Computed values

Q: What does DD-PBE0+SOC give for C15Bi2O15W3 (P-1) (at 2 GPa)?
A: The computed smallest direct gap is 2.768 eV.

Q: What does GLLB-SC give for monoclinic Sr$_{2}$CaBr$_{6}$ (strontium calcium bromide) (No. 12) (+0.75% [001] uniaxial strain)?
A: The computed band gap is 7.75 eV.

Task: estimate the r²SCAN result for tetragonal intermetallic AgPtAu$_{6}$ (No. 139).
Answer: density 17.90 g/cm³, mean distance to the nearest neighbour 2.859 Å, lattice constant a 4.169 Å, lattice constant c 15.85 Å and mean distance from the Ag site to its 12 nearest neighbours 2.882 Å

Task: estimate the r²SCAN result for Al2Ti2O7 (C2/c) (+2.25% uniaxial strain along [001]).
Answer: lattice constant a 7.049 Å, lattice constant b 7.791 Å, lattice constant c 10.50 Å, density 3.250 g/cm³, mean distance to the nearest neighbour 1.789 Å and shortest distance from O to its first shell of neighbours 1.760 Å

Q: What does GGA-PBEsol give for trigonal Cd$_{2}$S$_{5}$TeZn$_{4}$ (No. 143)?
A: The electron effective mass is 0.14 m_e.

Q: What does GFN1-xTB (tight binding) give for titanium dioxide(B)?
A: The volume is 10.6 Å³/atom.
Measurements on TiO2 (P42/mnm) find a volume of 10.39 Å³/atom (diffraction).

Q: What does GW (G0W0 from HSE06) give for orthorhombic Pb$_{3}$CdSe$_{4}$ (lead cadmium selenide) (No. 38) (at 1 GPa) (remark: doubtful)?
A: The extinction coefficient at 589 nm is 0.807.

Q: What does DSH give for triclinic KO$_{4}$Se (No. 2) (+2.25% [100] uniaxial strain)?
A: The computed smallest direct gap is 9.142 eV.